Within r2SCAN+rVV10, La substituting for Ta in β-TaNO (space group P21/c) (1 in 8) (remark: doubtful: it includes the strain energy of another functional's geometry) is found to have a ΔE_sub of 2.77 eV.

Within LDA+U, a sheet of InSnCrF6 (space group P3) (1 layer) is found to have a theoretical energy gap of 3.39 eV.

ordered Ta0.4Nb0.6 (space group Fmmm, no. 69) was studied in PBEsol, where its electronic density of states near the Fermi level (within about 0.4 eV) equals 1.371 states/eV per atom.

S substituting for Te (next to 2 Pb and 4 Sn) in PbSnSeTe (space group P2/m) (12.5% S) was studied in HSE06, where its theoretical energy gap between occupied and unoccupied states equals 0.151 eV.

In experiments on Sr2PdO3 (Immm), the volume is 15.05 Å³/atom (diffraction). Within r2SCAN, Sr2PdO3 (space group Immm) is found to have a volume of 15.2 Å³/atom.

A thin (110)-oriented layer of IrMnCrSi (t ≈ 8 Å, outermost Cr atoms replaced with Ti) was studied in PBEsol (remark: doubtful), where its electronic density of states near the Fermi level (within about 0.2 eV) equals 0.819 states/eV per atom, its spin polarisation of the electronic states near the Fermi level equals 7.27 % and its maximum spin magnetic moment on a single atom equals 2.876 μB.

Within r2SCAN+rVV10, Al2Rh3Mo (space group P4/mmm, no. 123) is found to have an electronic density of states near the Fermi level (within about 0.4 eV) of 0.410 states/eV per atom.

Within HISS, a neutral Fe_S center in α-FeSO4 (cell size N_atoms = 36) is found to have a total spin magnetic moment of the cell of 32 μB and a maximum spin magnetic moment on a single atom of 4.045 μB.

Within r2SCAN, SnGa2Ca (space group Pnma, no. 62) is found to have an electronic density of states near the Fermi level (within about 0.4 eV) of 0.241 states/eV per atom.

Cu5Si(10-10) surface (space group P-62m, no. 189) (slab thickness = 15.2 Å) was studied in r2SCAN, where its surface formation energy equals 1.63 J/m2.

Within EAM (force field), AlCuCo (space group P3m1, no. 156) (remark: doubtful: it relaxed to a cell whose proportions differ from the given one's by over 8%) is found to have a G_VRH of 30.16 GPa, an E_VRH of 80.69 GPa, a single-crystal elastic constant C11 of 133.7 GPa, a single-crystal elastic constant C12 of 60.82 GPa, a single-crystal elastic constant C13 of 49.49 GPa and a single-crystal elastic constant C33 of 159.0 GPa.

GaCo2Ir(110) surface (space group F-43m, no. 216) (slab thickness = 6.2 Å) was studied in HSE06 (remark: doubtful: it includes the strain energy of another functional's geometry), where its surface formation energy equals 1.50 J/m2.

Within r2SCAN+rVV10, ordered Mg0.5Cd0.5O(001) surface (space group Pmmn, no. 59) (slab thickness = 12.8 Å) is found to have an ionization potential of 5.05 eV.

W4Ta(100) surface (space group I4/m, no. 87) (slab thickness = 17.8 Å) was studied in PBEsol, where its electronic density of states near the Fermi level (within about 0.2 eV) equals 0.615 states/eV per atom.

PtSnGe(110) surface (space group F-43m, no. 216) (slab thickness = 11.0 Å) was studied in PET-MAD-S 1.6 (machine-learned potential), where its surface formation energy equals 0.80 J/m2.

Within r2SCAN, a C_N center in InZr3N (space group Cmcm, no. 63) (1 out of 6) is found to have a ΔE_sub of 1.72 eV.